Computed values

trigonal GaAl<sub>5</sub>P<sub>3</sub>As<sub>3</sub> (No. 156) by DFT (PBEsol) -> theoretical widest gap in the density of states around E<sub>F</sub> 1.091 eV, theoretical ε(lowest unoccupied) − ε(highest occupied) 1.091 eV
monoclinic GeSi<sub>2</sub>N<sub>4</sub> (No. 6), neutral point defect V<sub>Ge</sub> (site 2 of 2), supercell size: 28 atoms by DFT (PBEsol) -> theoretical widest gap in the density of states around E<sub>F</sub> 2.842 eV, theoretical ε(lowest unoccupied) − ε(highest occupied) 0.000 eV
3R-MoSSe by mBJ -> theoretical widest gap in the density of states around E<sub>F</sub> 0.874 eV, theoretical ε(lowest unoccupied) − ε(highest occupied) 0.874 eV [measured: MoSSe (P3m1): optical gap = 1.78 eV (film, 1 layer, 0 K, photoluminescence of the neutral exciton)]
orthorhombic CsI<sub>3</sub> (No. 62), point defect Ba<sub>Cs</sub>, 25% Ba-doped by revPBE -> theoretical widest gap in the density of states around E<sub>F</sub> 2.261 eV, theoretical ε(lowest unoccupied) − ε(highest occupied) 0.516 eV [measured: undoped CsI3 (Pnma): band gap = 1.79 eV (single crystal)]
orthorhombic YAlO<sub>3</sub> (No. 74), point defect Sc<sub>Y</sub>, on 1 of 8 sublattice sites by DFT (PBE) -> theoretical widest gap in the density of states around E<sub>F</sub> 4.054 eV, theoretical ε(lowest unoccupied) − ε(highest occupied) 4.054 eV
monoclinic GaAlGeO<sub>5</sub> (No. 7) by DFT (r2SCAN) -> theoretical widest gap in the density of states around E<sub>F</sub> 3.515 eV, theoretical ε(lowest unoccupied) − ε(highest occupied) 3.515 eV
tetragonal GeSi<sub>5</sub> (No. 119), neutral point defect Ge<sub>i</sub>, supercell size: 30 atoms by DFT (LDA) -> theoretical widest gap in the density of states around E<sub>F</sub> 0.433 eV, theoretical ε(lowest unoccupied) − ε(highest occupied) 0.000 eV
willemite-II Si<sub>3</sub>N<sub>4</sub> (No. 220), point defect Sb<sub>Si</sub>, 8.33% Sb-doped by hybrid DFT (HSE06) -> theoretical widest gap in the density of states around E<sub>F</sub> 1.874 eV, theoretical ε(lowest unoccupied) − ε(highest occupied) 0.766 eV, maximum spin magnetic moment on a single atom 0.182 Bohr magnetons [measured: undoped Si3N4 (amorphous): band gap = 5.0 eV (298 K)]